{"formula": "Na2PdSe2", "sg": "P21/c", "xc": "r2SCAN+rVV10", "E_form [eV/atom]": -0.85}
{"formula": "gamma-silver tungsten oxide", "xc": "r2SCANh", "net spin moment [μ_B/atom]": 0.00}
{"formula": "Cs2O", "sg": "Fd-3m", "experiment": "Cs2O (R-3m): smallest direct gap 2.2 eV (powder, 4.2 K, optical absorption)", "xc": "HSE06 hybrid DFT", "computed direct band gap [eV]": 2.27}
{"formula": "Na2HgPb", "sg": "P63/mmc, hexagonal", "xc": "r2SCAN meta-GGA", "net spin moment [μ_B/atom]": 0.00}
{"formula": "Li2MgO2", "sg": "Fdd2, orthorhombic", "xc": "HSE06 hybrid DFT", "computed direct band gap [eV]": 5.69}
{"formula": "PaRu2Al", "sg": "Fm-3m, cubic", "xc": "r2SCAN meta-GGA", "crystal density [g/cm^3]": 11.13, "cohesive energy (E_coh) [eV/atom]": 6.23, "D(EF) [per eV per atom]": 0.49}
{"formula": "Li3Al2H8(BH4)", "sg": "P21, monoclinic", "xc": "evGW0", "computed bandgap energy [eV]": 9.38}
{"formula": "Rb4(O2)3", "sg": "Fdd2", "experiment": "Rb4(O2)3 (I-43d): volume 20.03 Å³/atom (diffraction)", "xc": "r2SCAN meta-GGA", "volume [A^3/atom]": 20.0}
{"formula": "LuFeSi", "sg": "Pnma, orthorhombic", "xc": "DFT (PBEsol)", "E_form [eV/atom]": -0.67}
{"formula": "cubic perovskite YRh3B", "xc": "DFT (PBE)", "bulk modulus B0 [GPa]": 183}
{"formula": "Na2ZnS2", "sg": "I-42d, tetragonal", "xc": "r2SCAN+rVV10", "crystal density [g/cm^3]": 2.93, "energy relative to competing phases [meV atom⁻¹]": 22, "cohesive energy (E_coh) [eV/atom]": 3.18}
{"formula": "NaNiFeF6", "sg": "R3, rhombohedral", "xc": "DFT (PBE)", "computed direct band gap [eV]": 1.40}